DFT results

ErMgSn (#139) by GGA-PBE => enthalpy of formation -0.55 eV per atom
P2S2I4 (#12) by optB86b-vdW => density ρ 3.88 g/cm^3, energy relative to competing phases 42 meV per atom
Cu2IO6 (#12) by r²SCAN => enthalpy of formation -0.35 eV per atom
Cu2TiCl6 (R-3) by HSE => calculated minimum direct band gap 1.99 eV
MnPO4·6H2O (#1) by r²SCAN+U+rVV10 (remark: the magnetic order is undecided) => maximum magnetic moment on an individual atom 3.41 μ_B, net magnetization 0.25 T, energy by which FM order is favored over the best competing order 0.0 meV per magnetic atom
CaBe2AsP (#156) by HSE => calculated minimum direct band gap 2.08 eV
UCuPO (#129) by r²SCAN => atomic volume 14.8 Å³/atom [expt.: volume 14.70 Å³/atom (153 K, diffraction)]
Ag2CdO4 (#57) by HSE => calculated minimum direct band gap 1.70 eV
Hg2Mn2OF6 (#227) by r²SCAN => density ρ 6.97 g/cm^3, energy relative to competing phases 67 meV per atom, cohesive energy Ec 3.54 eV per atom, density of states at the Fermi energy 0.27 per eV per atom
copper(II) chloride (#15) by r²SCAN+rVV10 => magnetization M 0.00 Bohr magnetons per atom
FeReF7 (#8) by r²SCAN+U => maximum magnetic moment on an individual atom 3.85 μ_B, net magnetization 0.18 T, energy by which FM order is favored over the best competing order -64 meV per magnetic atom
V2GaC (P63/mmc) by r²SCAN => density ρ 6.48 g/cm^3, cohesive energy Ec 5.54 eV per atom, density of states at the Fermi energy 0.58 per eV per atom [expt.: density 6.39 g/cm³ (theoretical density from lattice parameters)]